## (10-12)-oriented hexagonal AcPdSi surface in P63/mmc, No. 194
DFT-r2SCAN results
specific surface energy: 0.98 J/m^2

## (100)-oriented cubic Sc3Cu3Sb4 surface in I-43d, No. 220
DFT-r2SCAN results
remark: may be polar
specific surface energy: 0.87 J/m^2

## orthorhombic AgCuS in Cmcm, No. 63
DFT-HSE06 results
calculated bandgap: 1.20 eV
experiment: AgCuS (room-temperature orthorhombic (beta), Cmc21): band gap = 0.9 eV (optical diffuse reflectance)

## cubic perovskite BaZrO3
DFT-r2SCAN results
ΔEf: -3.60 eV/atom
experiment: formation enthalpy = -1769 kJ/mol (cubic, 298 K)